Computed values

With HSE06, we obtain for SnV [P6/mmm, no. 191] a calculated VBM–CBM gap of 0.00 eV.
Calculations on MgN₄SnY₂ [I4̄2m, no. 121] with HSE06 yield a calculated VBM–CBM gap of 2.16 eV.
Calculations on Al₅CuTi₂ [P4/mmm, no. 123] with mBEEF yield a calculated VBM–CBM gap of 0.00 eV.
With optB86b-vdW, we obtain for Al₄BN₅ [R3m, no. 160] a calculated VBM–CBM gap of 3.07 eV.
Calculations on Sr4S3Se [P4/mmm] (at 0.5 GPa) with HSE06 yield a calculated VBM–CBM gap of 3.27 eV.
Calculations on CsH₆IrKRb [F4̄3m, no. 216] with PBEsol yield a calculated VBM–CBM gap of 3.04 eV.
Calculations on cadmium telluride (CdTe) [P4₂/mnm, no. 136] with HSE06 yield a calculated VBM–CBM gap of 1.63 eV. Measurements on CdTe (F-43m) find a band gap of 1.44 eV (298 K).
Calculations on NiB4 [R-3m] with TM yield a calculated VBM–CBM gap of 0.00 eV.
Calculations on HfS₃Se₃Zr₂ [P3m1, no. 156] with evGW0@r2SCAN yield a calculated VBM–CBM gap of 1.54 eV.
With HSE06, we obtain for ordered Sr₀.₂₅Ca₀.₇₅AuSb [Fmm2, no. 42] a calculated VBM–CBM gap of 0.00 eV.
With HSE06, we obtain for Br₄Cs₂O₂Os [C2/m, no. 12] a calculated VBM–CBM gap of 3.13 eV.
Calculations on MoS₆SnW [Cm, no. 8] (-1% uniaxial strain along [010]) with HSE06+D3(BJ) yield a calculated VBM–CBM gap of 0.91 eV.
With HSE12, we obtain for ordered Mo₀.₆₂₅W₀.₃₇₅ [P4/mmm, no. 123] a calculated VBM–CBM gap of 0.00 eV.
Calculations on Ir₅Ti [Cmmm, no. 65] with HSE06 yield a calculated VBM–CBM gap of 0.00 eV.
Calculations on ordered CuGaSe₀.₅S₁.₅ [C2, no. 5] with r2SCAN+D3(BJ)-ATM yield a calculated VBM–CBM gap of 1.13 eV. As measured, CuGaSe0.5S1.5 (alloy, I-42d) has an optical gap of 2.14 eV (temperature not clearly stated, probably 77 K, absorption).
Calculations on Cu₂O₃Sr [Cmmm, no. 65] with PBEsol+DMFT yield a calculated VBM–CBM gap of 1.21 eV.
With r2SCAN+SOC, we obtain for Au₂TeY₂ [P6̄m2, no. 187] a calculated VBM–CBM gap of 0.00 eV.
Calculations on InLuSe₂ [R3m, no. 160] (-0.5% biaxial strain in the (0001) plane) with HSE06 yield a calculated VBM–CBM gap of 1.02 eV.
With HSE06, we obtain for InPt₂Ti [P4/mmm, no. 123] (on the lattice of ScPt2In) a calculated VBM–CBM gap of 0.00 eV.
Calculations on ordered LaYP₀.₅Sb₀.₅Bi [P2/m, no. 10] (-1.2% biaxial strain in the (100) plane) with r2SCAN yield a calculated VBM–CBM gap of 0.00 eV.
Calculations on LiCd2GaTe4 [I-42m] with HSE06 yield a calculated VBM–CBM gap of 2.08 eV.
Calculations on I₇InPbSn [Cm, no. 8] with rev-vdW-DF2 yield a calculated VBM–CBM gap of 1.33 eV.
With HSE06, we obtain for HgPb₃Se₃Te [R3m, no. 160] (at 8 GPa) (remark: doubtful) a calculated VBM–CBM gap of 0.29 eV.
Calculations on bulk Janus 3R-MoSSe (-1.5% biaxial strain in the (0001) plane) with evGW0@PBEsol (remark: doubtful: the step to a band edge, which was taken from another method's bands, may not hold here) yield a calculated VBM–CBM gap of 1.34 eV. Measurements on MoSSe (P3m1) find a band gap of 1.96 eV (film, 1 layer, 13 K, scanning tunnelling spectroscopy).
With HSE06, we obtain for AgGe₂LaRu₂ [P4mm, no. 99] a calculated VBM–CBM gap of 0.00 eV.
Calculations on TaV5 [P-3m1] with AM05 yield a calculated VBM–CBM gap of 0.00 eV.
With HSE06, we obtain for YCu4Si2 [I4/mmm] a calculated VBM–CBM gap of 0.00 eV.
Calculations on BaCF [C2/m] (+1.2% biaxial strain in the (001) plane) with HSE06 yield a calculated VBM–CBM gap of 4.56 eV.
Calculations on Br₂CdCl₂Na₂ [I4/mmm, no. 139] with WC yield a calculated VBM–CBM gap of 2.52 eV.
With HSE06, we obtain for Ag2Al2Se3Te [C2] a calculated VBM–CBM gap of 2.17 eV.
With HSE06, we obtain for AlGaMgSSeTe₂ [P1, no. 1] (+1% biaxial strain in the (010) plane) a calculated VBM–CBM gap of 2.61 eV.
Calculations on CoMg₄NiO₆ [C2/m, no. 12] with LDA yield a calculated VBM–CBM gap of 0.00 eV.